DFT results

Crystal, Symmetry, Case, Method, Remark, Result, experiment
FeCoNi₂, #25, -, PET-OMat-S (machine-learned potential), -, Voigt–Reuss–Hill shear modulus 92.21 GPa; polycrystalline Young's modulus (Hill) 235.6 GPa, -
GaAl₂N₂P, #4, +3% uniaxial strain along [100], PBEsol+D3, -, "orientationally averaged effective hole mass (harmonic average) 0.477 m₀; strain energy 7.842 meV/atom; σ (uniaxial, tension positive) 6.385 GPa", -
ordered Sn₀.₅Si₀.₅O₂, #20, -, DFT (PBE), -, orientationally averaged effective hole mass (harmonic average) 4.088 m₀; maximum phonon frequency at Γ (simulation cell) 1024 1/cm, -
Co₂MnGe, #225, -, DFT (PBEsol), -, density of electronic states g(E) within roughly 0.2 eV on either side of the Fermi level 0.313 states/eV per atom; avg. Fermi velocity v_F 5.140 10⁵ m/s; DOS spin polarization near E_F 96.85 %; max. atomic spin moment m_s 2.993 Bohr magnetons, "ordered moment = 3.25 μB (for Mn, XMCD)"
FeCoPtNi, #47, -, MS2, -, magnetic moment per atom 1.47 μB/atom, "FeCoPtNi (alloy, Fm-3m): saturation moment per atom = 1.452 μB (50 K, isothermal magnetization)"
Ga2Al2N3As, Pm, -, DFT-LDA, -, calculated bandgap 0.00 eV, -
Sb4S3Te3, C2/m, -, PET-OMat-S+D3(BJ) (machine-learned potential), without LO-TO splitting, highest Γ-point phonon frequency 244 1/cm, -
WV₃SeTe₇, #6, on the lattice of WMo3SeTe7, r2SCAN+rVV10, -, "average nearest-neighbor distance 2.664 angstrom; ⟨d_NN⟩ (V site, 8-fold coordination) 2.742 angstrom", -
ordered Ge₀.₃₇₅Si₀.₆₂₅, #8, "+3% biaxial strain in the (100) plane, other dimensions held", r2SCAN meta-GGA, -, strain energy 23.11 meV/atom; mean biaxial stress (tension positive) 5.419 GPa, -
VWO4, Cmmm, at 5 GPa, DFT (PBEsol), -, "length of lattice vector a 6.587 angstrom; lattice constant b 6.745 angstrom; c lattice constant 2.767 angstrom; density ρ 8.072 g/cm^3; average nearest-neighbor distance 1.927 angstrom; ⟨d_NN⟩ (V site, 6-fold coordination) 1.941 angstrom", -
gold, #225, -, r2SCAN meta-GGA, -, density of electronic states g(E) within roughly 0.2 eV on either side of the Fermi level 0.264 states/eV per atom; avg. Fermi velocity v_F 14.40 10⁵ m/s, -
B2 LuAu, Pm-3m, -, AM05, -, formation energy from the elements -0.85 eV per atom, -
Zr3HfO8, P4/mmm, at 3 GPa, r2SCAN+SOC, -, orientationally averaged effective hole mass (harmonic average) 0.718 m₀, -
LaRu3Si2, P6/mmm, at 12 GPa, r2SCAN meta-GGA, doubtful: it relaxed to a cell whose proportions differ from the given one's by over 8%, density of electronic states g(E) within roughly 0.2 eV on either side of the Fermi level 0.285 states/eV per atom, -
yttrium monoaluminate, #167, started as R3c, MACE-MPA-0 (machine-learned potential), -, structural energy difference relative to the R3̄c form 0.00 meV/atom, -
ordered GaSe₀.₇₅S₀.₂₅, #156, -1.2% biaxial strain in the (0001) plane, PBE+D3(BJ), -, strain energy 2.764 meV/atom; mean biaxial stress (tension positive) -1.461 GPa, -
MoVS4, -, "sheet, on the lattice of HfVS4", r2SCAN meta-GGA, doubtful, work function φ 5.86 eV, -
ordered Cd₀.₇₅Zn₀.₂₅S₀.₂₅Se₀.₇₅, #6, +0.8% biaxial strain in the (001) plane, Stillinger-Weber (force field), -, strain energy 1.163 meV/atom; mean biaxial stress (tension positive) 0.913 GPa, -
elpasolite-type Cs₂AgInF₆, -, -, r2SCAN meta-GGA, -, electron effective mass m* 0.45 m₀, -
ordered AlSb₀.₂₅As₀.₇₅, #215, -, PET-OMat-S+D3(BJ) (machine-learned potential), -, atomic volume 24.3 Å³/atom, -
Re₃Ir, #139, -2% biaxial strain in the (001) plane, MACE-MPA-0 (machine-learned potential), -, strain energy 23.60 meV/atom; mean biaxial stress (tension positive) -13.30 GPa, -
BaSnO₂Te, #123, -, r2SCAN+D3(BJ), -, atomic volume 21.8 Å³/atom, -
Ga₆PN₅, #157, +0.5% biaxial strain in the (0001) plane, r2SCAN meta-GGA, -, calculated bandgap 1.75 eV, -
ordered Ge₁.₅Si₁.₅N₄, #174, +2.4% biaxial strain in the (0001) plane, DFT (PBE), -, electron effective mass m* 0.34 m₀, -